Simulation summary

Task: estimate the GGA-PBEsol result for the (1 0 0) surface of ZrTaN in P4/nmm, No. 129 (4.6 Å slab).
Answer: density of states N(E) averaged over approximately E_F ± 0.2 eV 0.874 states/eV per atom

Q: What does mBJ give for ordered In₀.₅Al₀.₅P₀.₅Sb₀.₅ in P1, No. 1?
A: The calculated max. energy gap near E_F is 0.674 eV and the calculated gap between the highest occupied and lowest unoccupied levels is 0.674 eV.

Q: What does MS2 give for CaZn5 in P6/mmm?
A: The calculated E_g is 0.00 eV.

Task: estimate the GGA-PBE result for an In atom occupying a Cd lattice site in ordered Cd₀.₂₅Zn₀.₇₅S in P3m1, No. 156 (substitution level 1/4).
Answer: lattice parameter along the a axis 3.918 Å, cell length c 13.11 Å, average of the 4 shortest interatomic distances from the doping site 2.603 Å and relative variation of the volume per atom 1.030 %

Task: estimate the vdW-DF-C09 result for the (0 1 0) surface of GaIn₂As₃ in Cc, No. 9 (12.6 Å slab).
Answer: VBM depth below vacuum 4.91 eV

Task: estimate the PET-OMat-S (machine-learned potential) result for Nb₃Ta₃CP₅ in R32, No. 155.
Answer: Hill-averaged shear modulus G_H 18.28 GPa, isotropic Young's modulus in the Voigt–Reuss–Hill (VRH) scheme 52.63 GPa and highest Γ-point phonon frequency of the simulation cell 656.1 cm^-1

Q: What does LDA give for a (111) film of Cu (copper) (approximately 8 Å thick)?
A: The work function φ is 5.15 eV.

Task: estimate the SevenNet-l3i5 (machine-learned potential) result for SiTe₂ (silicon ditelluride) in I-42d, No. 122.
Answer: highest Γ-point phonon frequency of the simulation cell 378.9 cm^-1

Task: estimate the rSCAN result for a neutral Al vacancy (site 3 of 4) in TiTaAl4 in Amm2 (36-atom cell, from the pure elements) (remark: doubtful: it includes the strain energy of another functional's geometry).
Answer: formation energy 2.15 eV

Task: estimate the GGA-PBEsol result for the (0 0 1) surface of WC (tungsten monocarbide) in Cmcm, No. 63 (7.4 Å slab).
Answer: mean NN distance 2.041 Å, film thickness measured between the outermost atomic centers 5.936 Å and minimum atomic pair distance r_min 1.988 Å

Task: estimate the GGA-PBE result for the neutral Al vacancy (site 1 of 3) in Al₃CrO₆ in R3, No. 146 (40 atoms/cell).
Answer: calculated max. energy gap near E_F 1.239 eV and calculated gap between the highest occupied and lowest unoccupied levels 0.045 eV

Task: estimate the rev-vdW-DF2 result for ordered Ba₄BiAs₀.₅P₀.₅ in Amm2, No. 38 (remark: doubtful: the cell and its end members may not have kept one structure).
Answer: mixing enthalpy with respect to Cmcm Ba₄BiAs and Cmcm Ba₄BiP -0.052 meV/atom

Task: estimate the optB86b-vdW result for a (11-20) film of NbB₂ (niobium diboride) (t ≈ 9 Å, outermost Nb atoms replaced with W).
Answer: density of states N(E) averaged over approximately E_F ± 0.2 eV 0.406 states/eV per atom

Q: What does GGA-PBE give for the (1 1 0) surface of RuVSi in F-43m, No. 216 (6.0 Å slab)?
A: The work function φ is 3.90 eV.

Task: estimate the GGA-PBEsol result for a (100) film of WMoSi4 (about 8 Å thick ({001} on the underlying tetragonal axes)).
Answer: work function φ 4.52 eV

Q: What does GGA-PBEsol give for the neutral Ga vacancy in ordered Ga₀.₅Al₀.₅P in R3m, No. 160 (28 atoms per supercell, pure elements as reference)?
A: The formation energy is 4.63 eV.

In experiments on Mg0.5Zn0.5O (alloy, P63mc), the band gap is 4.5 eV (film).
Task: estimate the GGA-PBE result for the (10-10) surface of ordered Mg₀.₅Zn₀.₅O in R-3m, No. 166 (5.3 Å slab).
Answer: calculated smallest valence-to-conduction band gap at the same k-point 1.100 eV

As measured, PdSbTe (P213) has a = 6.536 Å (diffraction).
Task: estimate the GGA-PBE result for PdSbTe in P213.
Answer: lattice parameter along the a axis 6.644 Å, D_calc 8.058 g/cm^3, mean NN distance 2.744 Å and minimum atomic pair distance r_min 2.728 Å

Q: What does LDA give for a sheet of ordered Zr₀.₅Ti₀.₅Se₂ in P2/m, No. 10 (1 monolayer) (remark: doubtful)?
A: The work function φ is 5.54 eV.

Q: What does GGA-PBEsol give for the (001) surface of SiGe in Pmma (16.6 Å film, hydrogen-capped)?
A: The nucleus-to-nucleus film thickness excluding hydrogen atoms is 15.12 Å and the minimum pair distance r_min (H atoms omitted) is 2.368 Å.

Task: estimate the GGA-PBEsol result for Au₂Ni₃Fe₃ in P2/m, No. 10 (remark: doubtful: it includes the strain energy of another functional's geometry).
Answer: E_f 0.17 eV/atom

Q: What does LDA give for the (1 1 0) surface of ordered Hf₀.₅Ti₀.₅O₂ in I4₁/amd, No. 141 (4.8 Å slab)?
A: The electron affinity χ is 4.58 eV.

Q: What does revPBE give for the (0001) surface of HfZr3 in P63/mmc (5.1 Å film)?
A: The work function φ is 4.01 eV.

Task: estimate the GGA-PBE result for the (1 0 0) surface of GaIn₂Te₃ in Immm, No. 71 (8.7 Å slab).
Answer: work function φ 4.61 eV

Task: estimate the HSE06 result for the (100) surface of In3PAs2 in I-4m2 (4.3 Å film).
Answer: electron affinity χ 3.27 eV

Task: estimate the MACE-MPA-0+D3(BJ) (machine-learned potential) result for a neutral Al-on-Ga antisite in GaAl2As3 in I-4m2 (30-atom cell, from the pure elements).
Answer: formation energy -0.21 eV

Q: What does GGA-PBE give for the (001) surface of NaHg in Cmcm (10.7 Å film)?
A: The E_surf is 0.23 J/m^2.

Q: What does GGA-PBE give for the (0001) surface of alpha-Ti in P63/mmc (4.6 Å film)?
A: The density of states N(E) averaged over approximately E_F ± 0.2 eV is 2.007 states/eV per atom.

Q: What does r²SCAN give for the (11-20) surface of ordered Si₀.₂₅Ge₀.₇₅ in P3m1, No. 156 (H-terminated 8.0 Å slab)?
A: The electron affinity χ is 3.24 eV.

Q: What does PBE+D3(BJ) give for a sheet of Sb₂Se₂Te in R3m, No. 160 (2 monolayers)?
A: The cleaving energy is 0.48 J/m^2.

Q: What does GGA-PBE give for the (11-20) surface of NiFe in R-3m (7.6 Å film)?
A: The magnetization M is 1.70 Bohr magnetons per atom.

Q: What does HSE06 give for the (11-20) surface of CdSiCS in P3m1, No. 156 (10.0 Å slab)?
A: The VBM depth below vacuum is 5.24 eV.